Calculated properties

- monoclinic lanthanum tantalate: DFT-r2SCAN atomic volume 13.7 Å^3/atom; vs experimental value: volume 13.59 Å³/atom (diffraction)
- Sr3WN4 [Pmn21]: DFT-r2SCAN atomic volume 19.4 Å^3/atom